Q: What does HSE give for Bi substituting for Pb (site 4 of 5) in Pb5SnSSe5 in P1 (1 in 15)?
A: The calculated widest gap near the Fermi level is 0.453 eV and the calculated gap between filled and empty levels is 0.000 eV.

Task: estimate the r²SCAN result for selenium-site chlorine (ClSe) (site 1 of 2) in Ge3Se2Te in P3m1 (substituted fraction x = 1/8).
Answer: calculated widest gap near the Fermi level 0.499 eV and calculated gap between filled and empty levels 0.000 eV

Q: What does r²SCAN give for cobalt-site iridium (IrCo) in rubidium rhodium cobalt sulfide (Rb2RhCo2S4) in Fmmm (substituted fraction x = 1/8)?
A: The calculated widest gap near the Fermi level is 0.417 eV and the calculated gap between filled and empty levels is 0.417 eV.

Task: estimate the r²SCAN result for molybdenum-site antimony (SbMo) in lanthanum molybdenum oxide (La2MoO5) in I4/m (substituted fraction x = 1/4).
Answer: calculated widest gap near the Fermi level 1.381 eV and calculated gap between filled and empty levels 0.000 eV

Q: What does HSEsol give for a 2D form of cadmium zinc selenide (CdZn2Se3)?
A: The calculated widest gap near the Fermi level is 3.069 eV and the calculated gap between filled and empty levels is 3.069 eV.

Task: estimate the GGA-PBEsol result for Cd substituting for Na in NaLaTl2I6 in R3 (1 in 4).
Answer: calculated widest gap near the Fermi level 1.638 eV and calculated gap between filled and empty levels 0.000 eV

Q: What does Hartree-Fock give for PbK2SeTe in P21/m?
A: The calculated widest gap near the Fermi level is 6.218 eV and the calculated gap between filled and empty levels is 6.218 eV.

Task: estimate the LDA result for ordered ZrI0.5Br2.5 in Amm2.
Answer: calculated widest gap near the Fermi level 1.067 eV and calculated gap between filled and empty levels 0.000 eV

Q: What does r²SCAN give for a neutral tellurium vacancy (VTe) (next to 4 Cd) in ordered Cd0.6Hg0.4Se0.4Te0.6 in Cm (simulation box of 30 atoms)?
A: The calculated widest gap near the Fermi level is 1.035 eV and the calculated gap between filled and empty levels is 1.035 eV.

Task: estimate the r²SCAN result for iron-site nickel (NiFe) in yttrium iron oxide (YFe2O4) in P2/m (substituted fraction x = 1/8) (remark: doubtful: the moment doesn't fit the electron count, so bands are partly filled on this k-mesh).
Answer: calculated widest gap near the Fermi level 0.370 eV and calculated gap between filled and empty levels 0.000 eV

Q: What does HSE give for phosphorus-site cobalt (CoP) in Cu2AgPS4 in Pmn21 (substituted fraction x = 1/4)?
A: The calculated widest gap near the Fermi level is 1.281 eV and the calculated gap between filled and empty levels is 0.939 eV.

Task: estimate the PBE0-1/3+SOC result for tin-site titanium (TiSn) in chalcopyrite zinc tin arsenide in I-42d (substituted fraction x = 1/8).
Answer: calculated widest gap near the Fermi level 2.153 eV and calculated gap between filled and empty levels 2.153 eV
Experiment gives undoped ZnSnAs2 (I-42d) a band gap of 0.7 eV (polycrystal, thermal gap from Arrhenius slope of high-temperature conductivity).

Q: What does HSE give for a neutral tellurium-on-tungsten antisite (TeW) (12-fold site) in a sheet of WSTe (simulation box of 36 atoms)?
A: The calculated widest gap near the Fermi level is 0.692 eV and the calculated gap between filled and empty levels is 0.511 eV.

Task: estimate the LDA result for HfSnS4 in P-3m1.
Answer: calculated widest gap near the Fermi level 0.952 eV and calculated gap between filled and empty levels 0.952 eV

Task: estimate the DD-RSH-CAM result for a neutral iodine vacancy (VI) in ordered MnClBr0.5I0.5 in Cm (simulation box of 24 atoms) (remark: doubtful: the cell, or its vacuum, may be too small for this result).
Answer: calculated widest gap near the Fermi level 2.986 eV and calculated gap between filled and empty levels 1.253 eV

Task: estimate the HSEsol result for neutral hydrogen in an interstitial position (H_i) in manganese gold oxide (MnAuO3) in P21/m (simulation box of 30 atoms) (remark: not the ground state).
Answer: calculated widest gap near the Fermi level 1.159 eV, calculated gap between filled and empty levels 0.477 eV, net spin moment of the cell 25 μB and largest spin moment on one atom 3.935 μB

Q: What does DD-PBE0 give for Cu2HgSiS4 in Pmn21?
A: The calculated widest gap near the Fermi level is 1.435 eV and the calculated gap between filled and empty levels is 1.435 eV.

Task: estimate the AK13 result for fischesserite AuAg3Se2.
Answer: calculated widest gap near the Fermi level 0.926 eV and calculated gap between filled and empty levels 0.926 eV
As measured, it has a band gap of 0.9 eV (powder, diffuse reflectance).

Q: What does HSE give for a neutral tellurium vacancy (VTe) (site 2 of 2) in BiCu2LaO2Te2 in P4mm (simulation box of 32 atoms)?
A: The calculated widest gap near the Fermi level is 0.569 eV and the calculated gap between filled and empty levels is 0.569 eV.

Q: What does r²SCAN give for thoreaulite (SnTa2O6)?
A: The calculated widest gap near the Fermi level is 2.456 eV and the calculated gap between filled and empty levels is 2.456 eV.

Task: estimate the DSH result for zinc-site cadmium (CdZn) in sodium zinc tin telluride (Na2ZnSnTe4) in I-4 (substituted fraction x = 1/4).
Answer: calculated widest gap near the Fermi level 2.418 eV and calculated gap between filled and empty levels 2.418 eV

Task: estimate the HSE result for Zn substituting for Ca in CaF2 in Pnma (1 in 8).
Answer: calculated widest gap near the Fermi level 8.502 eV and calculated gap between filled and empty levels 8.502 eV
In the lab, undoped CaF2 (fluorite, Fm-3m) shows a band gap of 12.0 eV.

Q: What does GGA-PBEsol give for magnesium-site nickel (NiMg) in alpha-magnesium sesquicarbide (25% Ni-doped)?
A: The calculated widest gap near the Fermi level is 0.586 eV and the calculated gap between filled and empty levels is 0.000 eV.

Task: estimate the GGA-PBEsol result for Na substituting for Ca (site 3 of 3) in CaGeO3 wollastonite in P-1 (1 in 6).
Answer: calculated widest gap near the Fermi level 3.495 eV and calculated gap between filled and empty levels 0.000 eV

Task: estimate the mBJ result for silicon-site boron (BSi) (site 2 of 5) in SnSi5C6 in Cm (substituted fraction x = 1/15).
Answer: calculated widest gap near the Fermi level 2.818 eV and calculated gap between filled and empty levels 0.000 eV

Q: What does HSE give for a neutral selenium vacancy (VSe) (site 2 of 3) in ordered W0.75Mo0.25S0.5Se1.5 in P-6m2 (simulation box of 36 atoms)?
A: The calculated widest gap near the Fermi level is 0.830 eV and the calculated gap between filled and empty levels is 0.830 eV.

Task: estimate the HSE result for ordered MgS0.5Se0.5 in I-42d.
Answer: calculated widest gap near the Fermi level 3.955 eV and calculated gap between filled and empty levels 3.955 eV

Q: What does r²SCAN give for tellurium-site arsenic (AsTe) (next to 1 In and 2 Sb) in a sheet of InBiSb2Te6 (substituted fraction x = 1/12)?
A: The calculated widest gap near the Fermi level is 0.236 eV and the calculated gap between filled and empty levels is 0.000 eV.

Q: What does AM05 give for silver-site tin (SnAg) in orthorhombic AgCNS in Pnnm (substituted fraction x = 1/8)?
A: The calculated widest gap near the Fermi level is 1.260 eV and the calculated gap between filled and empty levels is 0.164 eV.
In the lab, AgCNS (C2/c) shows a band gap of 3.4 eV (powder, nanostructure, diffuse reflectance).

Task: estimate the r²SCAN result for Si substituting for Ge in Ge2N2O in Cmc21 (1 in 16).
Answer: calculated widest gap near the Fermi level 3.509 eV and calculated gap between filled and empty levels 3.509 eV

Q: What does HSEsol give for mercury-site zinc (ZnHg) (site 2 of 4) in Hg4Cd3STe6 in P1 (substituted fraction x = 1/8)?
A: The calculated widest gap near the Fermi level is 0.705 eV and the calculated gap between filled and empty levels is 0.705 eV.

Task: estimate the DD-PBE0 result for chalcopyrite copper gallium selenide in I-42d.
Answer: calculated widest gap near the Fermi level 0.894 eV and calculated gap between filled and empty levels 0.894 eV
Measurements on it find a band gap of 1.67 eV (chalcopyrite).